Bi1 La2 Te1(10-14) (R-3m, no. 166) was studied in r2SCAN+rVV10, where its work function Φ equals 3.03 eV.

MgAuCd2 (I4/mmm) was studied in DFT (r2SCAN), where its theoretical density equals 9.69 g/cc, its ΔE vs. competing phases equals 80 meV per atom, its E_coh equals 2.04 eV per atom and its total density of states (TDOS) at EF equals 0.30 per eV per atom.

Within DFT (r2SCAN), the (310) surface of Mg4Al6O12Te (I-43m) (remark: may be polar) is found to have a surface energy γ of 1.78 J/m².

Measurements on Bi1 Na1 S2 (alloy, Fm-3m) find a band gap of 1.4 eV (nanostructure, optical absorption). Bi1 Na1 S2 (R-3m, no. 166) was studied in DD-r2SCANH with spin-orbit coupling, where its calculated band gap equals 1.75 eV.

Bi1 Ge15 O56 Sc16 (R-3m, no. 166) was studied in hybrid DFT (HSE06), where its calculated band gap equals 0.99 eV.

AuPSe (Pnma) was studied in DFT (r2SCAN), where its magnetic moment equals 0.00 μB/atom.

Hf3 O1 Sc1(2 2 1) (Pm-3m, no. 221) was studied in DFT (r2SCAN), where its work function Φ equals 3.67 eV.

CrSnAsO6 (P42nm) was studied in r2SCAN+U, where its maximum on-site magnetic moment equals 2.43 μ_B, its magnetization equals 0.00 T and its min(E_non-FM) − EFM equals -1 meV per magnetic atom.